First-principles data

compound & space group & experiment & functional & result \\
\hline
LaZn2Al2 & I4/mmm & - & r2SCAN & elastic stiffness constant C11 147 GPa; elastic stiffness constant C12 31.4 GPa; elastic stiffness constant C13 62.4 GPa; elastic stiffness constant C33 122 GPa; elastic stiffness constant C44 72.2 GPa; elastic stiffness constant C66 56.7 GPa \\
Ba2HfTiO6 & P4mm & - & r2SCAN & ΔE(VB1–VB2) 0.15 eV \\
Na2UW2O10 & P-1 & volume = 13.53 Å³/atom (diffraction) & r2SCAN & volume 13.6 Å³/atom \\
Hf2BiP & P63/mmc & - & r2SCAN & Hf 5d electron count per atom (filled states) 3.2; normalized first moment of the occupied Hf 5d projected density of states about EF -2.89 eV; Bi 6s electron count per atom (filled states) 1.6; normalized first moment of the occupied Bi 6s projected density of states about EF -11.33 eV; Bi 6p electron count per atom (filled states) 3.6; normalized first moment of the occupied Bi 6p projected density of states about EF -2.93 eV \\
Ba2AgBiO6 & C2/m & - & r2SCAN & elastic stiffness constant C11 101 GPa; elastic stiffness constant C12 71.2 GPa; elastic stiffness constant C13 52.5 GPa; elastic stiffness constant C22 195 GPa; elastic stiffness constant C23 80.7 GPa; elastic stiffness constant C33 197 GPa \\
Ni2FeGeO6 & P1 & - & r2SCAN+U & Ge 4p electron count per atom (filled states) 0.9; centre of gravity of the occupied Ge 4p states with respect to the top of the valence band -5.29 eV; O 2p electron count per atom (filled states) 5.1; centre of gravity of the occupied O 2p states with respect to the top of the valence band -3.42 eV \\
Ba3Mg7Ga4 & C2/m & - & r2SCAN & reflectivity at 450 nm 56 %; reflectivity at 550 nm 55 %; reflectivity at 633 nm 59 %; reflectivity at 650 nm 60 % \\
YTiRu2 & P4/mmm & - & r2SCAN & principal component of the electric field gradient at the yttrium site -4.30 ×10²¹ V/m²; electric field gradient asymmetry η at the yttrium nucleus 0.00; principal component of the electric field gradient at the titanium site 0.41 ×10²¹ V/m²; electric field gradient asymmetry η at the titanium nucleus 0.00; magnitude of e²qQ/h at the Ti site 2.45 MHz; max. NQR freq. (Ti) 0.525 MHz \\